As measured, CdAl2O4 (Fd-3m) has a formation enthalpy of -1917 kJ/mol (298 K, Kubaschewski's thermochemical tables). With r2SCAN, we obtain for spinel CdAl2O4 (Fd-3m) a ΔH$_f$ of -2.69 eV per atom.

Calculations on Nb$_2$BC (Cmcm) (spin-orbit: if heavy) with r2SCAN yield an α²F-weighted log-average phonon energy from r2SCAN, including any correction for SOC of 27.3 meV, a clean-limit λ$_L$ (r2SCAN, SOC-corrected where applicable) of 52 nm, a clean-limit coherence length (r2SCAN, with any SOC correction) of 111 nm, a spread of the SC gap Δ(k) over the FS (r2SCAN, incl. any SOC correction) of 153 % and a λ⟨ω²⟩ (r2SCAN, with any SOC correction) of 934 meV².

With r2SCAN, we obtain for Mo2 O4 Rb1 (P1) (temperature: 300) a r2SCAN BTE lattice thermal conductivity along c at 300 K of 2.44 W/m·K.

With r2SCAN+rVV10, we obtain for the La-Y-In-Bi compound LaYIn$_2$Bi$_4$ (Pm) a magnetic moment per atom of 0.00 μ_B/atom.

With HSE06, we obtain for cesium rubidium cadmium bromide (CsRbCd$_2$Br$_6$) (R32) a calculated smallest direct band-gap energy E$_g$,dir of 2.25 eV.

With r2SCAN, we obtain for ErWB4 (Cmmm) (remark: 4f levels left out) a calculated electronic band gap of 0.00 eV.

Calculations on copper zinc oxide (CuZnO$_2$) (P4$_2$/mmc) (temperature: 300) with Boltzmann equation in PET-OMat, on a structure that the potential relaxed and DFT didn't (remark: without scattering by spins) yield a lattice contribution to the thermal conductivity along b at 300 K (Boltzmann transport, ML interatomic potential) of 20.86 W/m·K and a κ$_L$ along c at 300 K (MLIP-BTE) of 10.97 W/m·K.

With r2SCAN, from the optical spectrum, we obtain for the Zr-Pt-Be compound ZrPtBe (Pnma) a plasma frequency of the Drude term of 3.57 eV.